Simulation summary

In experiments on unstrained InGaO3 (P63/mmc), the volume is 11.42 Å³/atom (diffraction). PET-OMat-S (machine-learned potential) gives hexagonal InGaO₃ (+1.6% strain applied along the [0001] axis) a volume of 12.1 Å3/atom. PET-OMAD-S (machine-learned potential) gives NbV₂B₆ (space group R3̄m) a volume of 8.2 Å3/atom. Experiment gives LaS (Fm-3m) at ambient pressure a volume of 24.24 Å³/atom (diffraction). PET-OMAD-S (machine-learned potential) gives NaCl-type LaS (under 1.5 GPa) a volume of 24.3 Å3/atom. In experiments on Ni3Pb2S2 (R-3m), the volume is 17.51 Å³/atom (diffraction). DFT (LDA) gives Ni₃Pb₂S₂ (space group R3̄m) a volume of 16.4 Å3/atom. DFT (r2SCAN) gives CsCl-type ScCd a volume of 21.9 Å3/atom. As measured, Li2Te (Fm-3m) has a volume of 22.93 Å³/atom (diffraction). PBEsol+D3 gives antifluorite Li₂Te (space group Fm3̄m) a volume of 21.8 Å3/atom. DFT-PBEsol predicts that LaAgSb₂ (space group P4/nmm) (under 4 GPa) has a volume of 24.2 Å3/atom. In experiments on ZrS (P4/nmm), the volume is 19.88 Å³/atom (diffraction). DFT (LDA) predicts that ZrS (space group P4/nmm) has a volume of 16.9 Å3/atom. MS2 predicts that GaInSb₂ (space group C222) has a volume of 24.6 Å3/atom. Experiment gives KI (Fm-3m) a volume of 44.09 Å³/atom (diffraction). DFT-PBE gives rock-salt KI a volume of 46.4 Å3/atom. rSCAN predicts that half-Heusler LiCdP has a volume of 18.9 Å3/atom. revTPSS gives B₂NAs (space group P4̄m2) (+3% strain applied along the [110] axis) a volume of 9.7 Å3/atom.